monoclinic K3RbAg2Bi2 (Pm, #6) by LC-ωPBE => calculated energy band gap 5.21 eV
monoclinic Ag4Zr2Se3S3 (Cm, #8) by hybrid DFT (HSE06) => formation energy from the elements -0.88 eV atom⁻¹
tetragonal SrLaYAg (P4mm, #99) by WC (remark: doubtful: it includes the strain energy of another functional's geometry) => formation energy from the elements -0.11 eV atom⁻¹
trigonal In6PAs4Sb (P3m1, #156) by PET-OMAD-S (machine-learned potential) => frequency of the lowest Γ-point optical mode (negative values denote imaginary frequencies) 18.51 1/cm, directionally averaged lattice thermal conductivity κL at room temperature 6.992 W/(m·K), κph(300 K) perpendicular to the c axis 7.815 W/(m·K), c-axis lattice thermal conductivity at room temperature 5.347 W/(m·K), direction-averaged lattice contribution to the thermal conductivity at room temperature with every element isotopically pure 7.004 W/(m·K)
monoclinic Sc2GaAlN4 (C2/m, #12), at 8 GPa by DFT (PBEsol) => average volume per atom 9.7 Å3/atom
monoclinic Rh2Co3Ni (C2/m, #12) by AM05 => calculated energy band gap 0.00 eV
orthorhombic Al4NP2As (Amm2, #38) by GFN1-xTB (tight binding) (remark: without LO-TO splitting) => maximum zone-center phonon frequency (no LO-TO splitting) 460 1/cm
rhombohedral BaIrGe2 (R-3m, #166) by hybrid DFT (HSE06) => frequency of the lowest Γ-point optical mode (negative values denote imaginary frequencies) -58.08 1/cm
rhombohedral ScZn3GaO6 (R3m, #160) by MACE-MPA-0 (machine-learned potential) => formation energy from the elements -2.14 eV atom⁻¹
tetragonal ordered Mg0.5Zn0.5O (I4_1/amd, #141), -1.6% uniaxial strain along [001] by DFT (r2SCAN) => E_strain 1.555 meV per atom, σ (uniaxial, tension positive) -3.200 GPa
Si5C3SnGe (Cm) by SevenNet-l3i5 (machine-learned potential) (remark: doubtful: the cell and its end members may not have kept one structure) => enthalpy of mixing ΔH_mix from the Imm2 end members Si5C3Ge2 and Si5C3Sn2 12.78 meV per atom
orthorhombic TiCuGaAl (Pmmm, #47) by PET-MAD-S 1.6 (machine-learned potential) => B0 106 GPa
rhombohedral ordered Sn0.4375Si0.5625 (R3m, #160) by DFT (PBEsol) => frequency of the lowest Γ-point optical mode (negative values denote imaginary frequencies) 23.17 1/cm
B19 WIr (Pmma), -0.75% biaxial strain in the (010) plane by hybrid DFT (HSE06) => frequency of the lowest Γ-point optical mode (negative values denote imaginary frequencies) 76.56 1/cm
trigonal Hf2Zr2S3Se5 (P3m1, #156), +1.5% biaxial strain in the (0001) plane by r2SCAN+D3(BJ) => average volume per atom 24.9 Å3/atom
monoclinic InGaSSe (Cm, #8), -2.25% biaxial strain in the (001) plane, other dimensions held by rev-vdW-DF2 => E_strain 10.98 meV per atom, average in-plane stress (tensile positive) -3.242 GPa
hexagonal WAs2 (P6_3/mmc, #194) by DFT (PBEsol) => B0 118 GPa
tetragonal Hf4IrAu (P4/mmm, #123), +3% uniaxial strain along [001], other dimensions held by PET-OMat-S (machine-learned potential) => frequency of the lowest Γ-point optical mode (negative values denote imaginary frequencies) 57.90 1/cm
L12 TaRh3 (Pm-3m, #221), +1.2% uniaxial strain along [001] by DFT (PBEsol) => frequency of the lowest Γ-point optical mode (negative values denote imaginary frequencies) 124.3 1/cm
trigonal La2YO3 (P-3m1, #164), -2.4% biaxial strain in the (0001) plane by GAM => calculated energy band gap 0.00 eV
tetragonal Cd2SnSiBi4 (I-4, #82) by DFT (PBEsol) => calculated energy band gap 0.00 eV
rhombohedral CaYSeS (R3m, #160), +3.6% shear strain between [0001] and [1-100] by hybrid DFT (HSE06) (remark: without LO-TO splitting) => maximum zone-center phonon frequency (no LO-TO splitting) 296 1/cm
cubic TiFeCoSi (F-43m, #216), +1.5% biaxial strain in the (001) plane, other dimensions held by WC => N(E) within ~0.2 eV of EF 0.501 states/eV per atom, average vF 2.190 10⁵ m/s, spin polarization P close to the Fermi level 98.21 %, largest atomic spin magnetic moment 0.603 Bohr magnetons
tetragonal LiCdPTe4 (I-4, #82), -1.6% uniaxial strain along [110] by DFT (r2SCAN) => frequency of the lowest Γ-point optical mode (negative values denote imaginary frequencies) 27.20 1/cm
rhombohedral Sr2CuZn (R3m, #160), +1.2% uniaxial strain along [11-20] by DFT (PBEsol) => N(E) within ~0.2 eV of EF 0.661 states/eV per atom, average vF 5.006 10⁵ m/s, E_strain 0.328 meV per atom, σ (uniaxial, tension positive) 0.316 GPa
orthorhombic In3AlP3Sb (Pmm2, #25), +3% biaxial strain in the (100) plane, other dimensions held by r2SCAN50 => calculated energy band gap 3.00 eV
trigonal ZnSe (P3m1, #156), +1% biaxial strain in the (0001) plane by DFT (PBEsol) => average volume per atom 22.7 Å3/atom [observed: unstrained ZnSe (F-43m): volume = 22.55 Å³/atom (diffraction)]
rhombohedral BaSrPtGa (R3m, #160), at 2 GPa by HSE03 => frequency of the lowest Γ-point optical mode (negative values denote imaginary frequencies) 55.55 1/cm
tetragonal Pb2ScNbO6 (P4/mmm, #123) by PET-OMat-S (machine-learned potential) => frequency of the lowest Γ-point optical mode (negative values denote imaginary frequencies) -202.3 1/cm
tetragonal CaAuAl (P4/nmm, #129) by DFT (PBEsol) (remark: without LO-TO splitting) => maximum zone-center phonon frequency (no LO-TO splitting) 282 1/cm
tetragonal Sc5Te (P4/mmm, #123) by DFT (r2SCAN) => N(E) within ~0.2 eV of EF 1.217 states/eV per atom, intraband plasma frequency ωp (isotropic average) 2.376 eV, ωp (basal plane) 2.437 eV, c-axis Drude plasma frequency 2.249 eV, ρ0λ averaged over transport directions 18.44 10⁻¹⁶ Ω m², bulk resistivity × MFP, basal plane 16.37 10⁻¹⁶ Ω m²
Pb2Fe2OS2F2 (I4/mmm), -3% biaxial strain in the (001) plane, other dimensions held by r2SCAN+rVV10 => largest atomic spin magnetic moment 3.354 Bohr magnetons